DFT results

SevenNet-l3i5 (machine-learned potential) gives tetragonal CrRh<sub>2</sub>Sn (space group I4/mmm, tetragonal) ([110] axis strained uniaxially by +1%) a cell volume per atom of 15.4 A^3/atom.

r²SCAN gives stannite-type Cu<sub>2</sub>ZnSnSe<sub>4</sub> (+2% isotropic strain within the (110) plane) a cell volume per atom of 23.7 A^3/atom. Experimentally, unstrained Cu2ZnSnSe4 (I-42m) has a volume of 22.93 Å³/atom (diffraction).

GFN1-xTB (tight binding) gives trigonal SnSi<sub>3</sub> (space group P3m1, trigonal) a lowest q = 0 optical phonon frequency ν<sub>opt</sub> (minus sign if imaginary) of 30.20 cm⁻¹.

GGA-PBEsol predicts that tetragonal Rh<sub>4</sub>PtAl<sub>5</sub> (space group P4/mmm, tetragonal) has a DOS within ~0.2 eV of E<sub>F</sub> of 0.289 states/eV per atom, a modulus of rigidity (Hill average) of 86.73 GPa, a Young's modulus E in the Hill approximation of 228.7 GPa, a second-order elastic constant C<sub>11</sub> of 312.3 GPa, a second-order elastic constant C<sub>12</sub> of 146.2 GPa and a second-order elastic constant C<sub>13</sub> of 177.8 GPa.

HISS gives cubic Zn<sub>3</sub>HgSn<sub>8</sub> (space group Pm-3m, cubic) a theoretical band-gap energy of 0.00 eV.

WC gives tetragonal MgCdSSe (space group P4/mmm, tetragonal) an enthalpy of formation of -0.98 eV/atom.

r2SCAN+D3(BJ) gives monoclinic Fr<sub>2</sub>KIBr<sub>2</sub> (space group C2/m, monoclinic) (remark: doubtful) a hole effective mass (harmonic mean over directions) of 1.979 m₀.

GGA-PBEsol gives hexagonal CoWP<sub>2</sub> (space group P6<sub>3</sub>/mmc, hexagonal) a DOS within ~0.2 eV of E<sub>F</sub> of 0.468 states/eV per atom.

r²SCAN gives monoclinic InAl<sub>2</sub>NAs<sub>2</sub> (space group Cm, monoclinic) a cell volume per atom of 19.3 A^3/atom.

r²SCAN predicts that tetragonal MnGaAl<sub>2</sub> (space group I4/mmm, tetragonal) has a unit cell dimension a of 3.794 Å, a c lattice constant of 7.968 Å, a ρ<sub>calc</sub> of 5.173 g/cm³ and an average nearest-neighbor distance ⟨d<sub>NN</sub>⟩ of 2.683 Å.

DD-RSH-CAM gives tetragonal LuCu<sub>2</sub>GaS<sub>4</sub> (space group I-4, tetragonal) a theoretical band-gap energy of 3.29 eV.

HSE gives Be2CdZnSe4 (space group Amm2) a theoretical minimum direct energy gap of 2.844 eV.

r²SCAN predicts that hexagonal Co<sub>4</sub>PtNi (space group P6/mmm, hexagonal) (P = 12 GPa) has a cell volume per atom of 11.2 A^3/atom.

GW (G0W0 from r2SCAN) gives Cs4H4S2TeSe (space group Cm) a theoretical band-gap energy of 5.07 eV.

HSE gives Cd2STe (space group Pmn21) (at 1.5 GPa) a theoretical minimum direct energy gap of 1.289 eV.

r²SCAN predicts that tetragonal MgZnGeS<sub>4</sub> (space group I-4, tetragonal) ([110] axis strained uniaxially by -1.2%) has a cell volume per atom of 21.7 A^3/atom.

GGA-PBEsol predicts that CrP (space group Cmcm) has a ρ<sub>calc</sub> of 6.004 g/cm³, an average nearest-neighbor distance ⟨d<sub>NN</sub>⟩ of 2.232 Å, a unit cell dimension a of 2.968 Å, a unit cell dimension b of 7.951 Å, a c lattice constant of 3.889 Å and an average nearest-neighbor distance at the 2-coordinate P site of 2.261 Å. As measured, CrP (MnP type, Pnma) has a density of 5.46 g/cm³ (powder, direct density measurement).

HSE predicts that In2BiSbO8 (space group Immm) has a theoretical minimum direct energy gap of 1.435 eV and a hole effective mass (harmonic mean over directions) of 1.539 m₀.

HSE predicts that orthorhombic BaCaZnBi<sub>2</sub> (space group Cmc2<sub>1</sub>, orthorhombic) (+1.5% isotropic strain within the (001) plane) has a theoretical minimum direct energy gap of 0.488 eV.

PBEsol+SOC predicts that hexagonal WAl<sub>5</sub> (space group P6<sub>3</sub>22, hexagonal) has a theoretical band-gap energy of 0.00 eV.

EAM (force field) gives tetragonal MgZr<sub>3</sub>Ti<sub>2</sub> (space group P4/mmm, tetragonal) a cell volume per atom of 20.9 A^3/atom.

AM05 gives AlNbO4 (space group I41md) (+1.5% shear strain between [001] and [100]) an E<sub>strain</sub> of 0.777 meV atom⁻¹ and a shear stress of 1.652 GPa.

GGA-PBEsol gives tetragonal Hf<sub>3</sub>NbCN<sub>2</sub> (space group I4mm, tetragonal) a DOS within ~0.2 eV of E<sub>F</sub> of 0.367 states/eV per atom, a modulus of rigidity (Hill average) of 124.2 GPa, a Young's modulus E in the Hill approximation of 317.4 GPa, a second-order elastic constant C<sub>11</sub> of 427.8 GPa, a second-order elastic constant C<sub>12</sub> of 172.4 GPa and a second-order elastic constant C<sub>13</sub> of 128.4 GPa.

HSE predicts that tetragonal SnSiP<sub>2</sub> (space group I-42d, tetragonal) (in the ZnSiP<sub>2</sub> lattice) has a DOS within ~0.2 eV of E<sub>F</sub> of 0.491 states/eV per atom.